DFT results

Crystal & Symmetry & Case & measured & Method & V/N [Å³ per atom] \\
\hline
L11 NiCu & R-3m & - & - & DFT-LDA & 10.4 \\
ordered Ga0.5Al0.5P & #156 & - & - & GGA-PBEsol & 20.4 \\
scandium orthoniobate & #115 & - & - & SevenNet-l3i5 (machine-learned potential) & 10.9 \\
SnZrS2Se2 & P3m1 & - & - & optB88-vdW & 25.2 \\
YScBN3 & #44 & - & - & PET-OMat-S (machine-learned potential) & 12.0 \\
zinc-blende GaAs & F-43m & - & volume = 22.59 Å³/atom (diffraction) & GGA-PBE & 23.8 \\
B3InN2As2 & P3m1 & - & - & PET-OMAD-S (machine-learned potential) & 12.3 \\
Zr2Ti2CN3 & #160 & - & - & r²SCAN & 11.0 \\
Heusler LiIrGa2 & - & +3% (001) biaxial strain & unstrained LiIrGa2 (Fm-3m): volume = 13.53 Å³/atom (diffraction) & BLYP & 15.3 \\
Ga4N2PAs & Pm & - & - & PET-OMat-S (machine-learned potential) & 16.7 \\
barium manganese platinum oxide Ba3MnPtO6 & #167 & - & - & PBE+U & 16.0 \\
TiMoAlC & P-3m1 & - & - & r²SCAN & 13.5 \\
VMoZn6 intermetallic & #123 & +1.6% (100) biaxial strain & - & GGA-PBEsol & 13.7 \\
potassium mercury bromide KHgBr3 & #167 & - & - & PBE+D4 & 32.7 \\
Zr4In2BO & P-3m1 & at 8 GPa & - & PET-OMAD-S (machine-learned potential) & 16.9 \\
strontium zirconium tin oxide Sr2ZrSnO6 & #123 & - & - & GGA-PBEsol & 13.7 \\
HfTeF2 & #123 & +1% (001) biaxial strain & - & GGA-PBEsol & 23.5 \\
scandium niobium sulfide ScNbS4 & #10 & +2.25% (100) biaxial strain & - & rev-vdW-DF2 & 21.3 \\
potassium scandium zirconium oxide KScZr2O6 & #38 & - & - & SevenNet-0+D3(BJ) (machine-learned potential) & 14.3 \\
ordered W0.5Mo0.5N & #156 & - & - & PET-MAD-S 1.6 (machine-learned potential) & 10.1 \\
platinum palladium silicide Pt5Pd3Si8 & #6 & -2% axial strain in the [001] direction & - & PET-OMAD-S (machine-learned potential) & 14.7 \\
scandium indium hafnium nitride Sc2InHf2N5 & #166 & - & - & GGA-PBE & 13.1 \\
iron cobalt boride FeCoB & #46 & -1.5% (001) biaxial strain & - & PET-OMat-S (machine-learned potential) & 8.7 \\
lanthanum gold titanium oxide LaAuTi2O6 & #123 & - & - & r2SCAN+D3(BJ) & 11.7 \\